[r2SCAN+rVV10] HfNb6Cl18 (hafnium niobium chloride) (space group R-3, no. 148): average volume per atom = 24.5 Å³ per atom
[r2SCAN+rVV10] Ge4Te9 (space group Pca21, no. 29): average volume per atom = 35.8 Å³ per atom
[r²SCAN] LiSb3O8 (space group P21/c): average volume per atom = 11.3 Å³ per atom; vs expt.: volume 11.20 Å³/atom (diffraction)
[r2SCAN+rVV10] C7H6N2O2S (space group Pna21): average volume per atom = 10.9 Å³ per atom